{"formula": "PbBrI", "sg": "R3m", "case": "2D form, number of layers: 2", "xc": "HSE06@PBE", "remark": "doubtful", "ionization energy [eV]": 6.89}
{"formula": "Sb2SeTe2", "sg": "Pm", "case": "2D form, number of layers: 3", "xc": "HSE06@PBE", "remark": "doubtful", "ionization energy [eV]": 4.99}
{"formula": "(110)-oriented zinc-blende titanium(IV) carbide surface", "sg": "F-43m", "case": "6.7-Å-thick slab", "xc": "GGA-PBE", "ionization energy [eV]": 3.76}
{"formula": "(001)-oriented rock-salt lead monosulfide surface", "case": "17.7-Å-thick slab", "experiment": "PbS (Fm-3m): ionisation energy = 5 eV (photoemission threshold)", "xc": "GGA-PBEsol", "ionization energy [eV]": 4.40}
{"formula": "GeBiSbTe4", "case": "neutral Te vacancy (next to 3 Bi and 3 Ge) in a sheet, 28-atom cell", "xc": "GGA-PBE", "remark": "doubtful", "ionization energy [eV]": 5.08}
{"formula": "(001)-oriented HfNbO4 surface", "sg": "P21/c", "case": "10.6-Å-thick slab", "xc": "BLYP", "ionization energy [eV]": 3.42}
{"formula": "tungsten(IV) sulfide", "case": "2D form", "xc": "r²SCAN", "ionization energy [eV]": 5.93}
{"formula": "(10-10)-oriented wurtzite cadmium(II) selenide surface", "sg": "P63mc", "case": "7.5-Å-thick slab", "experiment": "CdSe (wurtzite, P63mc): ionisation energy = 6.62 eV (photothreshold)", "xc": "PBE+D3(BJ)", "ionization energy [eV]": 5.67}
{"formula": "(100)-oriented CdZnO2 surface", "sg": "Pmn21", "case": "6.8-Å-thick slab", "xc": "HSE06@PBE", "ionization energy [eV]": 7.24}
{"formula": "(11-20)-oriented In5As3Sb2 surface", "sg": "R3m", "case": "4.4-Å-thick slab", "xc": "PBE+D3(BJ)", "ionization energy [eV]": 4.97}
{"formula": "(001)-oriented Na3HF2 surface", "sg": "C2/m", "case": "6.3-Å-thick slab", "xc": "GGA-PBEsol", "ionization energy [eV]": 4.77}
{"formula": "(0001)-oriented alpha-quartz silicon(IV) oxide surface", "sg": "P3121", "case": "7.4-Å-thick slab", "experiment": "SiO2 (amorphous): ionisation energy = 9.4 eV", "xc": "GGA-PBE", "ionization energy [eV]": 8.42}
{"formula": "(10-10)-oriented dicalcium nitride hydride surface", "sg": "P-3m1", "case": "15.0-Å-thick slab", "xc": "LDA", "ionization energy [eV]": 2.23}
{"formula": "CsCl-type CsH", "sg": "Pm-3m", "case": "(110) surface, 13.6 Å film", "xc": "GGA-PBEsol", "ionization energy [eV]": 2.85}
{"formula": "K4OI2", "sg": "I4/mmm", "case": "(100) surface, 5.4 Å film", "xc": "PBE+D3(BJ)", "ionization energy [eV]": 2.74}
{"formula": "Bi3SbTe6", "sg": "Cm", "case": "2D form, number of layers: 2", "xc": "HSE", "ionization energy [eV]": 5.10}
{"formula": "ZnTe", "sg": "F-43m", "case": "(110) surface, 19.7 Å film", "experiment": "ionisation energy = 5.76 eV ((110) face)", "xc": "GGA-PBEsol", "ionization energy [eV]": 5.18}
{"formula": "HfZr2Se6", "sg": "P-31m", "case": "2D form, number of layers: 2", "xc": "rev-vdW-DF2", "ionization energy [eV]": 5.65}
{"formula": "(11-20)-oriented CuPt-ordered AlGaAs2 surface", "case": "8.0-Å-thick slab", "xc": "GGA-PBE", "ionization energy [eV]": 5.16}
{"formula": "(110)-oriented chalcopyrite magnesium germanium diphosphide surface", "case": "4.1-Å-thick slab", "xc": "r²SCAN", "ionization energy [eV]": 5.87}
{"formula": "(110)-oriented NaCl-type sodium hydride surface", "case": "11.9-Å-thick slab", "xc": "LDA", "ionization energy [eV]": 4.03}
{"formula": "InGaS2", "sg": "R3m", "case": "2D form, number of layers: 2", "xc": "PBE+D4", "remark": "doubtful", "ionization energy [eV]": 6.31}
{"formula": "SnSeS", "case": "(110) thin film, thickness ≈ 8 Å, indexed as {100} in the underlying cubic cell, O substituted for the outermost S", "xc": "GGA-PBE", "ionization energy [eV]": 5.92}
{"formula": "(110)-oriented chalcopyrite silver selenogallate surface", "sg": "I-42d", "case": "4.3-Å-thick slab", "xc": "PBEsol+D3(BJ)", "ionization energy [eV]": 6.04}